Computed values

At the r2SCAN level, KInTe2 in #140 shows an electron effective mass of 0.30 m_e. According to LAK, the (11-20) surface of NaYbS2 in #166 (7.8 Å slab) (remark: doubtful: it includes the strain energy of another functional's geometry) has a surface energy of 0.92 J/m2. According to SevenNet-l3i5 (machine-learned potential), neutral Ga(Be) in Be2GaTi3 in #164 (supercell size: 36 atoms, reference: pure elements) has a formation energy of -0.45 eV. According to LDA, the (100) surface of HfZrC in #31 (5.0 Å slab) has a density of states within about 0.2 eV of the Fermi level of 0.776 states/eV per atom. According to WC, the (10-10) surface of Zr2BC in R-3m (4.8 Å film) (remark: doubtful: it includes the strain energy of another functional's geometry) has a surface energy of 2.74 J/m2. According to revPBE, the (110) surface of B2 RuTi in #221 (6.5 Å slab) has a calculated band gap of 0.00 eV. Measurements on bulk RuTi (B2, Pm-3m) find a band gap of 0 eV (a metal, no gap). At the LDA level, BaSn3 in #194 shows a lattice constant a of 7.141 Å, a lattice constant c of 5.333 Å, a density of 6.958 g/cm³, a mean distance to the nearest neighbour of 3.183 Å and a mean distance from Sn to its 10 nearest neighbours of 3.319 Å. Experiment gives it a = 7.242, c = 5.487 Å (hexagonal, single crystal, 300 K, single-crystal X-ray diffraction). According to RPBE+D3, a two-dimensional (2D) nanosheet of SnGeSe4 has an ionization potential of 5.56 eV. According to HSE06, the (110) surface of ZnTe in #216 (6.6 Å slab) has an ionization potential of 5.78 eV. Experimentally, it has an ionisation energy of 5.76 eV ((110) face). At the PBEsol level, the (010) surface of Ge3SSeTe in Cm (4.0 Å film) shows an ionization potential of 5.06 eV. At the rev-vdW-DF2 level, a two-dimensional (2D) nanosheet of PbSn2O3 in #59 (thickness 1 layer) shows a cleavage energy of 0.41 J/m2. According to PBEsol, W2MoGeSi5 in Cm has a density of states within about 0.2 eV of the Fermi level of 0.097 states/eV per atom, a shear modulus (Hill average) of 188.9 GPa and a Young's modulus (Hill average) of 441.2 GPa. According to PBEsol, the (010) surface of Si2CGe in #8 (8.5 Å slab) has a mean distance to the nearest neighbour of 1.994 Å, a distance between the film's outermost nuclei of 8.235 Å and a shortest distance between two atoms of 1.786 Å. At the PBE+D3(BJ) level, neutral Te(i) in Sb2SSeTe in #160 (35-atom supercell) shows a largest shift of a host atom of 1.709 Å. According to HSE06@PBE, the (11-20) surface of GaAlN2 in #156 (9.4 Å slab) has an electron affinity of 3.08 eV. According to HSE06, a neutral Al vacancy (site 4 of 7) in Al7P6As in Cm (42-atom cell) (remark: doubtful) has a net spin moment of the cell of 3 μB. At the PBE level, Ni in Fm-3m shows a density of states within about 0.4 eV of the Fermi level of 1.536 states/eV per atom, a spin polarisation near the Fermi level of -68.99 % and a largest spin moment on one atom of 0.657 μB. As measured, Ni (Fm-3m) has an ordered moment of 0.62 μB (for Ni, neutron scattering). At the vdW-DF-cx level, a sheet of WMoS3Se in Cm (2 layers) shows an electron effective mass of 0.69 m_e. According to PBEsol, the (110) surface of C in #227 (5.0 Å layer with hydrogen surface passivation) has an ionization potential of 3.52 eV. According to r2SCAN, the (010) surface of HfPtSi2 in Pmn21 (5.7 Å film) has a work function of 4.53 eV. According to PBEsol, the (11-20) surface of Hf2N2S in P63/mmc (7.1 Å film) has a surface energy of 1.68 J/m2. According to BLYP, neutral V(Ti) (site 1 of 2) in LiInTi2O6 in #146 (40-atom supercell) has a net spin moment of the cell of 4 μB and a largest spin moment on one atom of 0.655 μB. At the SevenNet-0 (machine-learned potential) level, SnGe2SiO8 in #5 shows a shear modulus (Hill average) of 20.15 GPa, a Young's modulus (Hill average) of 42.42 GPa, a highest zone-centre vibration of the computed cell of 1003 cm⁻¹ and an energy of mixing from Ge3SiO8 and Sn3SiO8 in the C2 structure of -3.788 meV/atom. At the PBE level, Mg2CdPI2Cl in #123 shows a lattice constant a of 5.684 Å and a lattice constant c of 5.849 Å.